Simulation summary

1. WSSe (space group P$\bar{6}$m2, hexagonal), +2% biaxial strain in (0001), no Poisson relaxation: HSE06 hybrid DFT calculated VBM–CBM gap 1.0 eV; vs measured: WSSe (P3m1): optical gap 1.9 eV (film, 1 layer, 0 K, photoluminescence)
2. WCrO$_{6}$ (space group Pmm2, orthorhombic): r2SCAN meta-GGA calculated VBM–CBM gap 0.0 eV
3. LiScAs2O7 (space group C2), +2.4% uniaxial strain along [100], other dimensions held: DFT (PBE) calculated VBM–CBM gap 3.5 eV
4. W$_{3}$MoS$_{6}$Te$_{2}$ (space group Pm, monoclinic), +1.5% (001) biaxial strain: PBE+D3(BJ) calculated VBM–CBM gap 0.5 eV
5. Ga3PAs2 (space group P3m1): WC calculated VBM–CBM gap 0.7 eV
6. SnGeSSe (space group Pm, monoclinic), +3% biaxial strain in (001), no Poisson relaxation: r2SCAN+rVV10 calculated VBM–CBM gap 1.2 eV
7. Ta$_{3}$NbO$_{10}$ (space group Pm, monoclinic), -3.6% biaxial strain in (010), no Poisson relaxation: HSE06@PBE calculated VBM–CBM gap 4.0 eV
8. MgCdHgTe3 (space group P3m1): r2SCAN+rVV10 calculated VBM–CBM gap 0.7 eV
9. GeSb$_{2}$Se$_{4}$, two-dimensional structure, -0.75% equibiaxial in-plane strain: HSE06@PBE (remark: doubtful: the step to a band edge, which was taken from another method's bands, may not hold here) calculated VBM–CBM gap 0.6 eV
10. MoSSe (space group P$\bar{6}$m2, hexagonal), shear strain of +6.75% between the [1$\bar{1}$00] and [0001] directions: GFN1-xTB (tight binding) (remark: doubtful: it relaxed to a cell whose proportions differ from the given one's by over 8%) calculated VBM–CBM gap 0.5 eV; vs measured: MoSSe (Janus 1H monolayer, P3m1): optical gap 1.75 eV (monolayer, 77 K, photoluminescence)
11. CdMg$_{5}$Te$_{6}$ (space group C2, monoclinic), +2% axial strain in the [010] direction: DFT-LDA calculated VBM–CBM gap 0.3 eV
12. InGaPAs (space group Pmm2, orthorhombic): PW91 (remark: doubtful: the gap is so narrow that the bands may be crossed or inverted) calculated VBM–CBM gap 0.1 eV